Compound & Symmetry & Theory & Result & experimental value \\
\hline
BaNiZn$_{2}$ & Cmcm & r2SCAN & formation enthalpy -0.21 eV per atom & - \\
Pd$_{6}$Zn$_{2}$B & Fm$\bar{3}$m & r2SCAN & bulk modulus K 169 GPa & - \\
NiGe(BO$_{3}$)$_{2}$ & R$\bar{3}$ & HSE06 & computed bandgap energy 5.72 eV & - \\
Y$_{2}$PtSn & Fm$\bar{3}$m & r2SCAN+rVV10 & theoretical density 8.60 g cm⁻³; formation energy ΔE$_{cp}$ relative to the most competing phases 192 meV atom⁻¹; E$_{coh}$ 5.48 eV per atom; DOS at E$_{F}$ 0.43 per eV per atom & - \\
SnV6O12 & R-3 & r2SCAN+U & mean atomic volume 10.1 Å³/atom & - \\
LaRu$_{4}$P$_{12}$ & Im$\bar{3}$ & r2SCAN & magnetic moment per atom 0.00 μB per atom & - \\
MgCoGa & Imma & PBEsol & computed bandgap energy 0.00 eV & - \\
MnFe4Ga & P3m1 & r2SCAN & mean atomic volume 12.0 Å³/atom & - \\
RbHo$_{2}$Cu$_{3}$S$_{5}$ & Cmcm & r2SCAN+rVV10 & mean atomic volume 19.9 Å³/atom & volume = 20.47 Å³/atom (153 K, diffraction) \\
Sr2CeMnO6 & P21/c & r2SCAN+U & largest atomic magnetic moment 2.65 μB; saturation magnetisation μ_0M_s 0.00 T; energy by which FM order is favored over the best competing order -6 meV per magnetic atom & - \\
(111) HfP$_{2}$S$_{6}$ surface & Fdd2 & r2SCAN & surface energy γ 0.26 J m⁻² & - \\
wurtzite-stannite Cu$_{2}$ZnSiS$_{4}$ & - & HSE06 & magnetic moment per atom 0.00 μB per atom & - \\